Calculated properties

SnHgPb<sub>2</sub>Te<sub>4</sub> (space group P2/m, No. 10)
functional: SevenNet-l3i5 (machine-learned potential)
V/N: 33 A^3/atom

AuScMg (space group P-62m, No. 189)
functional: r²SCAN
V/N: 20 A^3/atom

Al<sub>3</sub>In<sub>4</sub>Sb<sub>2</sub>As<sub>5</sub> (space group R3m, No. 160), (10-10) plane strained biaxially by -1.6%
functional: PET-OMat-S (machine-learned potential)
V/N: 28 A^3/atom

Ta<sub>3</sub>ZrSi<sub>2</sub>C<sub>6</sub> (space group P3m1, No. 156)
functional: MS-PBEl
V/N: 13 A^3/atom

MgSiO<sub>3</sub> post-perovskite (space group Cmcm, No. 63), external pressure of 4.5 GPa
functional: LAK
V/N: 8 A^3/atom
observed: MgSiO3 (Pbca) at ambient pressure: volume = 10.42 Å³/atom (diffraction)

Zn<sub>2</sub>Co<sub>2</sub>Ce<sub>3</sub> (space group C2/m, No. 12)
functional: PET-OMat-S (machine-learned potential)
V/N: 21 A^3/atom

Al<sub>5</sub>NiAgRh (space group P3m1, No. 156)
functional: r²SCAN
V/N: 15 A^3/atom

Zn<sub>2</sub>Ca<sub>2</sub>Sr<sub>3</sub>Ba<sub>5</sub> (space group I4mm, No. 107), I4mm configuration, 29% heteroatomic pairs
functional: GGA-PBEsol
V/N: 44 A^3/atom

Pd5Ni4 (space group Immm), -2% uniaxial strain along [100]
functional: GGA-PBEsol
V/N: 13 A^3/atom

Yb<sub>4</sub>P<sub>2</sub>O (space group I4/mmm, No. 139)
functional: r²SCAN
V/N: 20 A^3/atom

TiIr (space group P4/mmm)
functional: HSE12s+SOC
V/N: 15 A^3/atom
observed: volume = 14.74 Å³/atom (diffraction)

Zr3TaV8 (space group R3m)
functional: SevenNet-0 (machine-learned potential)
V/N: 16 A^3/atom

Ga<sub>3</sub>CuAgNi<sub>3</sub> (space group Pmm2, No. 25), external pressure of 12 GPa
functional: PET-MAD-S 1.6 (machine-learned potential)
V/N: 12 A^3/atom

GaZnTi<sub>2</sub> (space group P4/mmm, No. 123)
functional: rSCAN
V/N: 15 A^3/atom

Au<sub>3</sub>Cu<sub>3</sub>Ni<sub>2</sub> (space group P2/m, No. 10)
functional: EAM (force field)
V/N: 14 A^3/atom

anti-K2NiF4-type K<sub>4</sub>OBr<sub>2</sub>
functional: vdW-DF-cx
V/N: 31 A^3/atom
observed: volume = 31.25 Å³/atom (diffraction)

Pt<sub>4</sub>GeSe<sub>5</sub> (space group R-3m, No. 166)
functional: GGA-PBEsol
V/N: 18 A^3/atom

Fe<sub>3</sub>Se<sub>4</sub> (space group P6<sub>3</sub>/m, No. 176)
functional: PET-OMat-S (machine-learned potential)
V/N: 18 A^3/atom
observed: Fe3Se4 (C2/m): volume = 17.70 Å³/atom (diffraction)

In<sub>2</sub>CS (space group I-42d, No. 122)
functional: GGA-PBEsol
V/N: 20 A^3/atom

C<sub>10</sub>H<sub>7</sub>F<sub>2</sub>N<sub>3</sub>O (space group P-1, No. 2), external pressure of 2 GPa
functional: rVV10
V/N: 9 A^3/atom
observed: C10H7F2N3O (P-1) at ambient pressure: volume = 10.66 Å³/atom (294 K, diffraction)

D022 Ni<sub>3</sub>Nb, (001) plane strained biaxially by +0.75%
functional: r²SCAN
V/N: 12 A^3/atom
observed: unstrained Ni3Nb (I4/mmm): volume = 12.14 Å³/atom (diffraction)

Cd4Hg2SeTe5 (space group Cm)
functional: r²SCAN
V/N: 34 A^3/atom

Al<sub>2</sub>Pt<sub>3</sub>Mg<sub>3</sub> (space group Immm, No. 71)
functional: PET-OMat-S (machine-learned potential)
V/N: 16 A^3/atom

Pb2MgGeS4 (space group Pmm2)
functional: SevenNet-0 (machine-learned potential)
V/N: 23 A^3/atom